At the PET-OMat-S (machine-learned potential) level, Al3AsPSb (P3m1) shows a V/N of 25 A^3/atom.
At the DFT (PBE) level, Ba2ZnMoO6 (Fm-3m) shows a V/N of 14 A^3/atom.
At the PET-OMat-S+D3(BJ) (machine-learned potential) level, GaIn3Se4 (P3m1) shows a G_Hill of 15.68 GPa, a Young's modulus E in the Hill approximation of 39.76 GPa, an elastic stiffness coefficient c11 of 69.41 GPa, an elastic stiffness coefficient c12 of 22.49 GPa, an elastic stiffness coefficient c13 of 13.06 GPa and an elastic stiffness coefficient c33 of 36.35 GPa.
At the LAK level, a 2D sheet of Mo2SSe3 (+3% uniaxial strain along a shortest lattice vector) (remark: doubtful) shows an ionization potential of 5.5 eV.
According to DFT (PBEsol), CCeMo2Si2 (P4/mmm) (+1.5% biaxial strain in the (110) plane) has an εzz (z normal to the (110) plane) of -1.182 %.
At the HSE06@PBE level, BrCs (Pm-3m) (on the lattice of CsCl) shows a calculated smallest direct gap of 5.734 eV. When unstrained BrCs (Pm-3m) is measured, the band gap is 7.3 eV.
At the WC level, HgMgO2 (P3m1) shows a calculated band gap Eg of 0.0 eV.
At the rev-vdW-DF2 level, GaMo6Sb (Pm-3) (remark: doubtful: it includes the strain energy of another functional's geometry) shows an enthalpy of formation of 0.0 eV atom⁻¹.
According to DFT (PBEsol), Cd3Mg3S5Te (P3m1) (+2.25% shear strain between [0001] and [1-100]) has an E_strain of 0.551 meV/atom and a tangential stress of 0.306 GPa.
At the DFT (PBE) level, γ-Ni shows a DOS near EF (about ±0.2 eV) of 1.583 states/eV per atom, a ⟨vF⟩ of 2.951 10⁵ m/s, an electron spin polarization in an energy window around EF of -78.46 %, a max. atomic spin moment ms of 0.675 μB, a G_Hill of 94.85 GPa and a Young's modulus E in the Hill approximation of 244.8 GPa. Experiment gives Ni (Fm-3m) an ordered moment of 0.6 μB (for Ni, reduced to saturation at 0 K), a shear modulus of 77 GPa (annealed) and a Young's modulus of 207 GPa.
According to DFT (PBEsol), FeGe2Ni (Pmc21) (-1.5% biaxial strain in the (001) plane) has a net spin moment of 0.3 μB per atom.
At the WC level, wurtzite FLi (P63mc) (-1% biaxial strain in the (0001) plane) shows an E_strain of 0.510 meV/atom and an average in-plane stress (σxx + σyy)/2 (tensile > 0) of -0.798 GPa.